[vdW-DF-cx] MoSSe, 2D form: minimum optical phonon frequency ω_min at the Γ point (imaginary modes negative) = 203.4 1/cm
[rigid-ion Morse (force field)] SnZrSiO6 in No. 3: atomic volume = 21.3 Å^3/atom
[AM05] ZrMoWTiO8 in No. 6: magnetic moment = 0.12 Bohr magnetons per atom
[PBEsol] InGaO3 in I4/mcm, at 6 GPa: atomic volume = 10.4 Å^3/atom [experiment: InGaO3 (P63/mmc) at ambient pressure: volume = 11.42 Å³/atom (diffraction)]
[PET-OMAD-S (machine-learned potential)] TlAlSb2 in No. 115, sheared by +3% between the [100] and [001] axes: energy difference ΔE with respect to the unstrained lattice = 2.286 meV/atom, shear stress = 0.753 GPa
[PBE+D3(BJ)] WMoSe6 in No. 51, under 2 GPa pressure: longest Mo–X distance (X = first-shell neighbor) = 2.468 Å, volumetric strain = -6.342 %
[HSE06] WMoSe4, 2D form (remark: doubtful: the k-points may have missed a band edge, or a crossing of bands): theoretical smallest direct gap = 0.494 eV
[LDA (VWN)] InGaSSe, 2D form, uniaxial strain ε_xx = +2%, x ∥ shortest lattice vector: theoretical smallest direct gap = 1.099 eV
[PBEsol] Sb4Se3Te3, 2D form, uniaxial strain ε_xx = +0.75%, x ∥ shortest lattice vector: IP = 5.26 eV
[PBE] Mg2Cd6S3Se5 in No. 8, +2% (001) biaxial strain, out-of-plane dimension fixed: m_e* = 0.11 mₑ
[SevenNet-0 (machine-learned potential)] ScLu2AlO6 in R3: C44 = 82.20 GPa, ν_H = 0.290, longitudinal wave velocity of the polycrystalline aggregate = 5.988 km s⁻¹, shear sound speed (polycrystalline) = 3.257 km s⁻¹, Debye temperature derived from elastic moduli = 476.6 K
[PBE] V4GaS8 in F-43m, +2.4% uniaxial strain along [001], other dimensions held: magnetic moment = 0.38 Bohr magnetons per atom [experiment: unstrained V4GaS8 (F-43m): saturation moment per atom = 0.062 μB]
[MACE-MPA-0+D3(BJ) (machine-learned potential)] RbNaSeO4 in P-3m1 (remark: without LO-TO splitting): top zone-centre optical mode = 889 1/cm
[rSCAN] CaTiO3 (calcium titanate) in No. 160 (remark: doubtful: it includes the strain energy of another functional's geometry): ΔE (vs. P4mm phase) = 3.34 meV/atom
[MACE-MPA-0 (machine-learned potential)] L12 Fe3Pt in Pm-3m (remark: without LO-TO splitting): top zone-centre optical mode = 211 1/cm
[CHGNet 0.3.0 (machine-learned potential)] CdZnS2 in P-4m2, on the lattice of CdZnSe2 (remark: without LO-TO splitting): top zone-centre optical mode = 227 1/cm